Simulation summary

Compound & Space group & experiment & Theory & Result \\
\hline
Ni2In-type GaMnPt & - & - & vdW-DF3-opt2 & local spin moment on Mn 3.49 μ_B \\
C15 Cr$_{2}$Nb & - & a = 6.99 Å (MgCu2 type) & r2SCAN+rVV10 & a-axis lattice constant 6.898 Å \\
Al$_{2}$Ca$_{3}$O$_{12}$Si$_{3}$ & Ia$\bar{3}$d, #230 & shear modulus = 106 GPa (cubic garnet, ceramic, 300 K, Brillouin spectroscopy), Poisson's ratio = 0.237 (grossular garnet, 300 K, isotropic average from elastic moduli), C11 = 321.7 GPa (grossular, garnet, single crystal, 298 K, 99 mol% grossular), C12 = 91.2 GPa (grossular, garnet, single crystal, 298 K, 99 mol% grossular) & DFT (PBE) & polycrystalline shear modulus G 96.6 GPa; effective isotropic Young modulus Y 239 GPa; Poisson's ratio of a randomly oriented polycrystal 0.238; elastic tensor component C$_{11}$ 287 GPa; elastic tensor component C$_{12}$ 84.6 GPa; elastic tensor component C$_{13}$ 84.6 GPa \\
zinc blende indium arsenide & F$\bar{4}$3m, #216 & a = 6.058 Å (298 K) & revPBE+D3 & a-axis lattice constant 6.088 Å \\
GeP$_{4}$Rb$_{4}$Se$_{12}$ & Pca2$_{1}$, #29 & - & r2SCAN+rVV10 & formation enthalpy -0.7 eV atom⁻¹ \\
orthorhombic zinc monoantimonide & Pbca, #61 & - & rev-vdW-DF2 & elastic tensor component C$_{33}$ 88.3 GPa; elastic tensor component C$_{44}$ 19.1 GPa; elastic tensor component C$_{66}$ 30.9 GPa \\
epsilon-FeSi & P213 & bulk modulus = 178 GPa (X-ray diffraction in a diamond anvil cell) & revPBE+D3 & B$_{0}$ 249 GPa \\
CeTe3 & Cmcm & CeTe3 (Ama2): volume = 31.13 Å³/atom (diffraction) & r2SCAN+D3 & volume 31 Å³ per atom \\
FeTi & Pm$\bar{3}$m, #221 & Debye temperature = 529 K (CsCl type, Mossbauer lattice temperature from 78-295 K slope, bare Fe atom mass assumed, 57Fe Mossbauer recoil-free fraction) & DFT (PBE) & compressional wave velocity v$_{p}$ 6.98 km s⁻¹; transverse acoustic velocity 3.84 km s⁻¹; Debye characteristic temperature 539 K \\
indium vanadate & Cmcm, #63 & - & optB86b-vdW & polycrystalline shear modulus G 41.5 GPa; effective isotropic Young modulus Y 106 GPa; Poisson's ratio of a randomly oriented polycrystal 0.279; elastic tensor component C$_{11}$ 200 GPa; elastic tensor component C$_{12}$ 63.0 GPa; elastic tensor component C$_{13}$ 71.9 GPa \\
rock-salt AgCl & Fm-3m & a = 5.55 Å & BLYP & a-axis lattice constant 5.759 Å \\
Ba2YCu4O8 & Cmmm & - & vdW-DF-cx & polycrystalline shear modulus G 47.2 GPa; effective isotropic Young modulus Y 125 GPa; Poisson's ratio of a randomly oriented polycrystal 0.328; elastic tensor component C$_{11}$ 268 GPa; elastic tensor component C$_{12}$ 82.2 GPa; elastic tensor component C$_{13}$ 112 GPa \\
iron pyroborate & P$\bar{1}$, #2 & - & revTPSS & formation enthalpy -1.7 eV atom⁻¹ \\
chalcopyrite zinc germanium phosphide & I$\bar{4}$2d, #122 & formation enthalpy = -96.7 kJ/mol & HSE06+D3 & formation enthalpy -0.3 eV atom⁻¹ \\
α-cadmium phosphide & - & formation enthalpy = -27.4 kcal/mol (298 K) & DFT (PBE) & formation enthalpy -0.1 eV atom⁻¹ \\
tungsten & Im$\bar{3}$m, #229 & longitudinal speed of sound = 5.2 km/s (298 K), transverse speed of sound = 2870 m/s (bcc), Debye temperature = 310 K (bcc, 298 K) & r2SCAN meta-GGA & compressional wave velocity v$_{p}$ 5.30 km s⁻¹; transverse acoustic velocity 2.91 km s⁻¹; Debye characteristic temperature 384 K \\